First-principles data

- FrScTe2 (P6_3/mmc): DFT (PBEsol) (remark: doubtful) total (electronic + ionic) dielectric constant 17
- ordered Ge0.8Si0.2 (C2/m): HSE06 hybrid DFT computed band gap Eg 1.0 eV; vs lab value: Ge0.8Si0.2 (alloy, Fd-3m): band gap = 0.86 eV (single crystal)
- MgSn2Se2Te (P3m1): PET-OMAD-S (machine-learned potential) C44 33.97 GPa, VRH Poisson's ratio 0.282, polycrystalline longitudinal elastic wave velocity vl 3.765 km/s, polycrystalline transverse sound velocity 2.073 km/s, elastic Debye temperature θD 231.8 K
- Ca3S2Se (P-3m1): DFT (PBEsol) B0 58 GPa
- AgInGa4S4Se4 (P-42m): r2SCAN meta-GGA computed band gap Eg 0.8 eV
- SnZnTe2 (P3m1): r²SCAN+rVV10 ΔHf -0.3 eV atom⁻¹
- ordered Mg0.4Hg0.6S (R-3m): HSE06 hybrid DFT ΔHf -0.6 eV atom⁻¹
- Ta2Co3Cu (R-3m), +6.75% shear strain between [0001] and [1-100]: r2SCAN meta-GGA average nearest-neighbour interatomic distance 2.457 Å, shortest Co–neighbor distance in the first coordination shell 2.277 Å, longest Co–X distance (X = first-shell neighbor) 2.393 Å
- CsPSO2 (Immm): r²SCAN+D3(BJ) (remark: doubtful: it includes the strain energy of another functional's geometry) CsPS3–CsPO3 mixing energy (Immm endmembers as reference) 83.42 meV per atom
- MgZrIrIn (F-43m), uniaxially strained by +3% along [110]: DFT (PBEsol) (remark: doubtful) total (electronic + ionic) dielectric constant 38
- Nb5Ga (P2/m), uniaxially strained by +0.75% along [100]: HSE06 hybrid DFT electronic density of states near the Fermi level (within about 0.2 eV) 0.719 states/eV per atom
- Cu6In2N (Fm-3m), with the lattice vectors of Ni6In2N: AM05 computed band gap Eg 0.0 eV
- ordered GaP0.4As0.6 (Imm2): AM05 computed band gap Eg 1.0 eV; vs lab value: GaP0.4As0.6 (alloy, F-43m): band gap = 1.91 eV (300 K)
- Ti3In (Fmmm): DFT (PBEsol) computed band gap Eg 0.0 eV
- Ga3B2P5 (Imm2): r²SCAN+rVV10 ΔHf -0.3 eV atom⁻¹
- SrNiP (P-6m2), with the lattice vectors of SrPtP: r2SCAN meta-GGA (remark: without LO-TO splitting) highest phonon wavenumber at q = 0 (without LO–TO splitting) 224 1/cm